Computed values

Ge2ZrHfO6 (P4/mmm) by MACE-MPA-0 (machine-learned potential) (remark: without LO-TO splitting) => top optical phonon 795 cm⁻¹
BAlN2 (P3m1) by PET-OMAD-S (machine-learned potential) (remark: without LO-TO splitting) => top optical phonon 1022 cm⁻¹
ordered HgS0.5Se0.5 (No. 156) by PET-OMat-S (machine-learned potential) (remark: without LO-TO splitting) => top optical phonon 223 cm⁻¹
ordered In0.5Ga0.5P (No. 156) by DFT (PBE) (remark: without LO-TO splitting) => top optical phonon 339 cm⁻¹ [measured: In0.5Ga0.5P (alloy, F-43m): highest zone-centre phonon = 372 cm⁻¹ (infrared transmission)]
ZrCo6Ge3Si3 (No. 187) by SevenNet-l3i5 (machine-learned potential) (remark: without LO-TO splitting) => top optical phonon 425 cm⁻¹
ordered Mg0.5Zn0.5O (No. 187), ε_[0001] = -0.8%, uniaxial by rigid-ion Morse (force field) (remark: without LO-TO splitting) => top optical phonon 645 cm⁻¹
hexagonal close-packed Rh by DFT-LDA (remark: without LO-TO splitting) => top optical phonon 258 cm⁻¹
Ga7P4As3 (No. 146) by PET-MAD-S 1.6 (machine-learned potential) (remark: without LO-TO splitting) => top optical phonon 359 cm⁻¹
InSbSe3, two-dimensional structure by DFT (PBEsol) (remark: without LO-TO splitting) => top optical phonon 207 cm⁻¹
InGa3As2Sb2 (No. 156) by DFT (PBE) (remark: without LO-TO splitting) => top optical phonon 234 cm⁻¹
SnPbSSe (No. 6) by DFT-LDA (remark: without LO-TO splitting) => top optical phonon 252 cm⁻¹
SnO2 (No. 180) by PET-MAD-S 1.6+D3(BJ) (machine-learned potential) (remark: without LO-TO splitting) => top optical phonon 924 cm⁻¹ [measured: SnO2 (rutile, P42/mnm): highest zone-centre phonon = 776 cm⁻¹ (single crystal, B2g, Raman)]
A15 V3Si, at p = 12 GPa by BLYP (remark: without LO-TO splitting) => top optical phonon 349 cm⁻¹
In2Ga2P3Sb (Amm2) by PET-OMat-S (machine-learned potential) (remark: without LO-TO splitting) => top optical phonon 313 cm⁻¹
Cd4SeTe3 (P3m1) by DFT (r2SCAN) (remark: without LO-TO splitting) => top optical phonon 183 cm⁻¹
Pt2IrNiSi4 (No. 6) by MACE-MPA-0 (machine-learned potential) (remark: without LO-TO splitting) => top optical phonon 415 cm⁻¹